First-principles data

BEEF-vdW run on PdSrSb (P6_3/mmc) finished: mean atomic volume = 28.4 Å³ per atom
DFT (r2SCAN) run on CoZn3N (P4/mmm) finished: mean atomic volume = 12.5 Å³ per atom
optB88-vdW run on Y2C electride, +1.6% biaxial strain in the (0001) plane finished: mean atomic volume = 23.3 Å³ per atom [experiment: unstrained Y2C (R-3m): volume 22.71 Å³/atom (diffraction)]
hybrid DFT (HSE06) run on HgCd3Te4 (R3m), at 1 GPa finished: mean atomic volume = 34.5 Å³ per atom
MACE-MPA-0 (machine-learned potential) run on Li2TaNbO6 (P1) finished: mean atomic volume = 12.8 Å³ per atom
DFT (PBEsol) run on B5N2P2As (R3m) finished: mean atomic volume = 9.7 Å³ per atom
DFT (PBEsol) run on AgSrSCl (P4/nmm), -1.2% uniaxial strain along [001] finished: mean atomic volume = 21.9 Å³ per atom
DFT (PBEsol) run on Al3Ni (C2/m) finished: mean atomic volume = 13.9 Å³ per atom